Hg₂SnGeAs₄ in I4̄2m, tetragonal | r²SCAN | formation energy per atom: 0.01 eV atom⁻¹
LaAl₂B₂ in P3̄m1, trigonal | r2SCAN+D3(BJ) | atomic volume: 16.3 A^3/atom
AgAl₄ in R3̄m, rhombohedral, at the lattice parameters of CoAl₄ | r²SCAN | density of states N(E) averaged over approximately EF ± 0.2 eV: 0.294 states/eV per atom
NiAg₂Zn₃ in P4/mmm, tetragonal | BEEF-vdW | density of states N(E) averaged over approximately EF ± 0.2 eV: 0.387 states/eV per atom
ScHfTi₂N₄ in P2/m, monoclinic | PBEsol | intrinsic resistivity at 300 K: 16.3 μΩ-cm
Al in P6/mmm, hexagonal | EAM (force field) | atomic volume: 17.9 A^3/atom; vs observed: Al (Fm-3m): volume 16.41 Å³/atom (diffraction)
ramsdellite TiO₂, at 20 GPa | HSE06+BSE | lowest direct exciton binding energy: 0.447 eV | excitation energy of the lowest-lying bright excitonic state: 3.479 eV | real part of the complex refractive index at 589 nm with excitonic effects: 2.733; vs observed: TiO2 (phase not stated) at ambient pressure: refractive index 2.6 (at 1060 nm, 298 K); TiO2 (rutile, P42/mnm) at ambient pressure: exciton binding energy 6 meV
ZrVBr₆ in P3̄1m, trigonal, at 4.5 GPa | HISS | net magnetic moment μ: 0.00 μ_B/atom
MgLa₂Y in P4mm, tetragonal, biaxial ε∥ = -0.8%, (001) plane | PBEsol | calculated electronic band gap: 0.00 eV
Fe₂SiGe in P4/mmm, tetragonal | LDA | calculated electronic band gap: 0.00 eV
Mg₂Pt₃As in R3̄m, rhombohedral, at the lattice parameters of Mg₂Ni₃As | rev-vdW-DF2 | density of states N(E) averaged over approximately EF ± 0.2 eV: 0.294 states/eV per atom
AuInTe₂ in P1, triclinic | optB88-vdW | average electron effective mass: 0.33 m₀
K2LaBiSe4 in P2/m | PBEsol (remark: doubtful) | mh* (harmonic average over directions): 0.860 m₀
ZnAl₂Se₄ in I4̄2m, tetragonal | PBEsol+U | atomic volume: 23.3 A^3/atom; vs observed: ZnAl2Se4 (I-4): volume 23.58 Å³/atom (diffraction)
MgBi₄O₈ in P1̄, triclinic | MS1 | calculated direct gap Eg,dir: 1.329 eV
Pt₃In₂S₂ in R3̄m, rhombohedral | r²SCAN | ρ_calc: 10.79 g/cm^3 | average nearest-neighbour interatomic distance: 2.477 Å | lattice parameter a: 5.907 Å | c-axis lattice parameter: 13.44 Å | average nearest-neighbor distance at the 2-coordinate Pt site: 2.325 Å
Mg₂SeTe in P4/mmm, tetragonal | MACE-MPA-0 (machine-learned potential) | bulk modulus B: 51 GPa
BaAs₂Bi in C2/m, monoclinic | r²SCAN | lattice parameter a: 12.59 Å | cell length b: 8.324 Å | c-axis lattice parameter: 5.264 Å | ρ_calc: 6.463 g/cm^3 | average nearest-neighbour interatomic distance: 2.731 Å | β (conventional cell): 112.4 deg
TiAuCl6 in P-1, on the lattice of ZrAuCl6 | MS0 | density of states N(E) averaged over approximately EF ± 0.2 eV: 0.129 states/eV per atom | spin polarization P close to the Fermi level: 3.07 % | maximum site-projected spin moment: 0.374 μB
MnTl₁₂ in Im3̄, cubic | r²SCAN | elastic constant C44: 4.51 GPa | maximum site-projected spin moment: 4.651 μB | Poisson's ratio (Hill): 0.425 | longitudinal wave velocity of the polycrystalline aggregate: 1.870 km/s | transverse elastic wave velocity in the polycrystal: 0.677 km/s | Debye temperature derived from elastic moduli: 74.43 K
Pb₃SSe₂ in P3̄m1, trigonal | PBEsol | atomic volume: 27.5 A^3/atom
HgZn2Te3 in P3m1, +1.2% shear strain between [1-100] and [11-20] | PET-OMAD-S (machine-learned potential) | min. optical phonon freq. at Γ (imag. as negative): 22.72 cm⁻¹
Sr2RuGa in R3m, +1.5% biaxial strain in the (0001) plane | r²SCAN | density of states N(E) averaged over approximately EF ± 0.2 eV: 0.804 states/eV per atom | mean Fermi velocity ⟨vF⟩: 3.821 10⁵ m/s | strain energy Es: 4.995 meV atom⁻¹ | direction-averaged in-plane stress σip (positive for tension): 1.532 GPa
MgPt₅P in P4/mmm, tetragonal | HSE06 | min. optical phonon freq. at Γ (imag. as negative): 69.62 cm⁻¹